Simulation summary

When Ruddlesden–Popper NaLaTiO4 is calculated with r2SCAN meta-GGA, the shear modulus of elasticity is 55 GPa and the Young modulus is 144 GPa.
We ran HSE06+D3 on hexagonal Na3Sb (sodium antimonide) (space group P6_3/mmc) and found that its ΔE_f is -0.54 eV atom⁻¹. Experimentally, it has a formation enthalpy of -219.5 kJ/mol (298 K).
When half-Heusler zirconium nickel tin (space group F-43m) (temperature: 300, mass of: Zr, mass: 47.9) is calculated with Boltzmann equation in r2SCAN+rVV10, with Zr's mass set to 47.9, the κ_l,avg (300 K, BTE, r2SCAN, mass of one element modified) is 20.84 W/m-K, the r2SCAN Boltzmann-transport lattice thermal conductivity κ_l along the best-conducting direction at room temperature after mass substitution on one element is 20.84 W/m-K, the smallest principal component of the lattice thermal conductivity tensor at room temperature from the Boltzmann transport equation with r²SCAN and a modified mass for one element is 20.84 W/m-K, the lattice thermal conductivity anisotropy κ_max/κ_min at room temperature with one element's mass changed (BTE, r2SCAN) is 1.00, the isotopically pure average lattice thermal conductivity at room temperature (r2SCAN, BTE, one element's mass changed) is 23.43 W/m-K and the average phonon linewidth-to-frequency ratio at room temperature from the r2SCAN Boltzmann transport equation with the mass of one element modified is 0.38 %.
When orpiment (As2S3) (space group P21/c) is calculated with r2SCAN+rVV10, the K_0 is 21 GPa. When it is measured, the bulk modulus is 13.3 GPa (monoclinic alpha (orpiment), 300 K, high-pressure powder XRD).
When orthorhombic LuRuGe (space group Pnma) is calculated with r2SCAN meta-GGA, the calculated energy gap is 0.00 eV.
When tetragonal Sc2Zn (space group I4/mmm) is calculated with vdW-DF3-opt2, the ρ is 4.23 g/cm^3, the decomposition energy (negative if stable) is 55 meV/atom and the density of states at the Fermi level is 1.57 per eV per atom.
When MgAg2In3 (space group P-4m2) is calculated with r2SCAN meta-GGA, the ρ is 6.91 g/cm^3, the decomposition energy (negative if stable) is 21 meV/atom, the cohesion energy is 2.53 eV atom⁻¹ and the density of states at the Fermi level is 0.36 per eV per atom.
We ran r2SCAN meta-GGA on the (2-11) surface of Gd5Te7 (space group P-1) and found that its E_surf is 0.39 J/m2.
We ran linear response in r2SCAN on orthorhombic NaAgAs (space group Imm2) and found that its EPC constant λ is 0.304.
We ran HSE06 with spin-orbit coupling where it matters, at 300 K on trigonal K2SnAs2S6 (space group P-3) and found that its hole density-of-states effective mass (HSE06) is 6.76 m0 and its density of states effective mass for electrons m_de with the HSE06 hybrid functional is 0.50 m0.
When the tetragonal MgZn4S5(132) surface (space group I-4) is calculated with r2SCAN meta-GGA, the E_surf is 0.57 J/m2.
We ran r2SCAN meta-GGA on Sn4SbTe3 (space group R-3m) and found that its principal plasma energy ratio ħω_p,mid/ħω_p,max is 0.98, its solar absorptivity of a planar surface is 30 %, its luminous transmittance in daylight (10 nm film) is 11 %, its Q_LSP (−ε′/ε″) at 633 nm is 0.77, its R(633 nm) is 77 % and its reflectance contrast between polarisations at 633 nm is 0 points.
When the (11-1) surface of BaCr2O7 (space group C2/c) (no spin) is calculated with r2SCAN+U, the E_surf is 0.26 J/m2.
When orthorhombic Au4InSb3 (space group Cmmm) is calculated with r2SCAN+rVV10, the ΔE_f is -0.05 eV atom⁻¹.
When cubic Ge3Te4 (space group Fd-3m) is calculated with r2SCAN meta-GGA, the ΔE_f is 0.06 eV atom⁻¹.
When the orthorhombic YCuSi2(170) surface (space group Cmcm) is calculated with r2SCAN meta-GGA, the E_surf is 1.17 J/m2.